Computed values

Rh$_3$LaB$_2$ (P6/mmm, #191) by r2SCAN meta-GGA => plasma frequency 5.2 eV, Fermi-surface rms of the electron group velocity 0.53 ×10⁶ m/s, N_↑(E$_F$) + N_↓(E$_F$) 0.49 per eV per atom, λ 0.83, electron–phonon transport coupling constant λ$_{tr}$ 0.88, energy below which phonons contribute 50% of the transport coupling constant λ$_{tr}$ 11 meV [lab value: electron–phonon coupling constant 0.43 (hexagonal kagome-layered structure, by McMillan's formula, heat capacity with McMillan formula)]
MgCoMnO4 (P2/m) by r²SCAN+U (remark: without LO-TO splitting) => top zone-centre optical mode 610 1/cm
cubic double perovskite Sr2MgTeO6 (Fm-3m), holes by r²SCAN + spin-orbit coupling => 600 K Seebeck coefficient when doped to 1e+18 carriers per cubic centimeter 802 uV/K, 600 K Seebeck coefficient when doped to 1e+19 carriers per cubic centimeter 604 uV/K, 600 K Seebeck coefficient when doped to 1e+20 carriers per cubic centimeter 406 uV/K, 600 K Seebeck coefficient when doped to 1e+21 carriers per cubic centimeter 212 uV/K
NaBS$_2$O$_8$ (P2/c, #13) by r2SCAN meta-GGA => specific heat c$_v$ at 298 K 0.787 kJ/(kg K)
Gd$_3$B$_2$O$_6$F$_3$ (C2/c, #15), absolute temperature 300 K by r2SCAN meta-GGA => median heat-carrier MFP 16 nm, median v$_g$ of heat-carrying phonons 2.7 km s⁻¹, median τ$_{ph}$ (heat carriers) 5.6 ps
ordered Ga$_{0.25}$Al$_{0.75}$N (Pm, #6) by r2SCAN meta-GGA => upper limit of the phonon spectrum 884 1/cm, highest longitudinal-optic mode frequency at the Brillouin zone centre 884 1/cm, mean vibrational frequency 503 1/cm, Θ$_D$ from the first moment of the phonon DOS 966 K, widest phononic band gap 16 1/cm, zero-point energy correction 93.6 meV per atom
Ca$_3$Te$_2$Se (Immm, #71) by r²SCAN + spin-orbit coupling => intrinsic Seebeck coefficient along the a axis at 900 K -69 uV/K, Seebeck coefficient S$_b$ of the undoped material at 900 K -382 uV/K, Seebeck coefficient S$_c$ of the undoped material at 900 K -300 uV/K
IrSbS (Pca2$_1$, #29), absolute temperature 300 K by r2SCAN meta-GGA => upper cut-off frequency enclosing 50% of the integrated spectral thermal conductivity κ(ω) 70 1/cm, upper cut-off frequency enclosing 90% of the integrated spectral thermal conductivity κ(ω) 114 1/cm
CdMg$_2$TeSe$_2$ (Cmc2$_1$, #36) by r²SCAN+rVV10 => √⟨u²⟩ per Cartesian component for Mg at 0 K 0.062 Å, √⟨u²⟩ per Cartesian component for Cd at 0 K 0.048 Å, √⟨u²⟩ per Cartesian component for Te at 0 K 0.043 Å, √⟨u²⟩ per Cartesian component for Se at 0 K 0.047 Å
NaAl(PO4)F (C2/c) by HSE06 hybrid DFT => high-frequency dielectric constant ε$_∞$ 2.44, index of refraction (n) 1.56, optical birefringence 0.024, electronic zero-frequency reflectivity R(0) 0.048, electronic polarizability α$_e$ 6.33 Å³ per formula unit
ordered CuIn$_{0.75}$Al$_{0.25}$Se$_2$ (P1, #1) by r²SCAN + spin-orbit coupling (remark: The undoped crystal's own electrons and holes change the coefficient by 10 μV/K or more up to 10¹⁹ per cm³ at 600 K and up to 10²⁰ at 900 K, and the second set's often at heavier doping and lower temperature too. Those values, of which some even have their sign reversed, hang on the gap, and on giving electrons and holes the same relaxation time. r2SCAN usually makes a gap too narrow. HSE06 gives these bands a gap of 1.01 eV) => undoped Seebeck coefficient along the best-conducting direction at 300 K -408 uV/K, undoped Seebeck coefficient along the best-conducting direction at 600 K -202 uV/K, undoped Seebeck coefficient along the best-conducting direction at 900 K -142 uV/K, thermoelectric power of the undoped crystal along its second-best conducting axis at 300 K -428 uV/K, thermoelectric power of the undoped crystal along its second-best conducting axis at 600 K -211 uV/K, thermoelectric power of the undoped crystal along its second-best conducting axis at 900 K -152 uV/K
NbCa$_5$N$_5$ (Cm, #8) by r2SCAN meta-GGA => wavenumber of the highest-lying longitudinal polar phonon 821 1/cm